[r2SCAN meta-GGA] TiFe5 (Cmmm, no. 65) (remark: doubtful): unit cell dimension a = 4.099 angstrom, cell parameter along the b axis = 8.826 angstrom, c lattice constant = 4.036 angstrom, theoretical density = 7.439 g/cm³, average nearest-neighbor distance = 2.476 angstrom, average distance between Ti and its 8 nearest neighbours = 2.532 angstrom
[r2SCAN meta-GGA] CaZn4Se5 (I-4m2): unit cell dimension a = 4.090 angstrom, c lattice constant = 29.73 angstrom, theoretical density = 4.652 g/cm³, average nearest-neighbor distance = 2.501 angstrom
[HSE06 hybrid DFT] Na3InI2Cl4 (P-1, no. 2), +2% biaxial strain in the (001) plane: unit cell dimension a = 7.392 angstrom, cell parameter along the b axis = 7.448 angstrom, c lattice constant = 7.360 angstrom, theoretical density = 3.125 g/cm³, average nearest-neighbor distance = 2.715 angstrom, shortest bond length from Cl to its first coordination sphere = 2.577 angstrom
[r2SCAN meta-GGA] Ruddlesden-Popper Ba2ZrO4: unit cell dimension a = 4.197 angstrom, c lattice constant = 13.47 angstrom, theoretical density = 6.017 g/cm³, average nearest-neighbor distance = 2.256 angstrom, d_max from Ba to its first coordination shell = 2.970 angstrom [measured: a = 4.205, c = 13.587 Å (diffraction)]
[r2SCAN meta-GGA] Sc2ZnSnO6 (R3, no. 146): unit cell dimension a = 5.305 angstrom, c lattice constant = 14.27 angstrom, theoretical density = 5.300 g/cm³, average nearest-neighbor distance = 2.035 angstrom, shortest bond length from Sn to its first coordination sphere = 2.029 angstrom, d_max from Sn to its first coordination shell = 2.134 angstrom
[r2SCAN meta-GGA] Ag2GeTe3 (Cm): unit cell dimension a = 7.784 angstrom, cell parameter along the b axis = 13.23 angstrom, c lattice constant = 4.467 angstrom, theoretical density = 5.916 g/cm³, average nearest-neighbor distance = 2.666 angstrom, average distance between Ge and its 4 nearest neighbours = 2.661 angstrom
[DFT (PBEsol)] 1T-PdSe2 (P-3m1): unit cell dimension a = 3.749 angstrom, c lattice constant = 4.722 angstrom, theoretical density = 7.636 g/cm³, average nearest-neighbor distance = 2.515 angstrom, shortest bond length from Pd to its first coordination sphere = 2.515 angstrom, d_max from Pd to its first coordination shell = 2.515 angstrom [measured: PdSe2 (distorted pyrite-type orthorhombic, Pbca): density 6.77 g/cm³]
[r2SCAN meta-GGA] VSi2 (Fddd): unit cell dimension a = 4.507 angstrom, cell parameter along the b axis = 7.959 angstrom, c lattice constant = 8.365 angstrom, theoretical density = 4.742 g/cm³, average nearest-neighbor distance = 2.454 angstrom, shortest bond length from V to its first coordination sphere = 2.480 angstrom [measured: VSi2 (C40, P6222): density 4.62 g/cm³]
[r2SCAN meta-GGA] GeSi5 (P3m1, no. 156): unit cell dimension a = 3.872 angstrom, c lattice constant = 9.475 angstrom, theoretical density = 2.876 g/cm³, average nearest-neighbor distance = 2.360 angstrom, shortest bond length from Si to its first coordination sphere = 2.349 angstrom, d_max from Si to its first coordination shell = 2.403 angstrom
[r2SCAN meta-GGA] ScGaAlN3 (Imm2): unit cell dimension a = 3.004 angstrom, cell parameter along the b axis = 4.352 angstrom, c lattice constant = 8.984 angstrom, theoretical density = 5.194 g/cm³, average nearest-neighbor distance = 2.069 angstrom, shortest bond length from N to its first coordination sphere = 2.029 angstrom
[r2SCAN meta-GGA] ordered Mg0.5Zn0.5O (C2/m, no. 12), -3% uniaxial strain along [010]: unit cell dimension a = 9.992 angstrom, cell parameter along the b axis = 2.909 angstrom, c lattice constant = 5.232 angstrom, theoretical density = 5.392 g/cm³, average nearest-neighbor distance = 2.087 angstrom, shortest bond length from Mg to its first coordination sphere = 2.072 angstrom
[r2SCAN meta-GGA] AgSnGaF6 (P3), +3% biaxial strain in the (0001) plane: unit cell dimension a = 5.760 angstrom, theoretical density = 5.334 g/cm³, shortest bond length from Ag to its first coordination sphere = 2.504 angstrom, out-of-plane strain ε_⊥ for the (0001) orientation = -2.315 %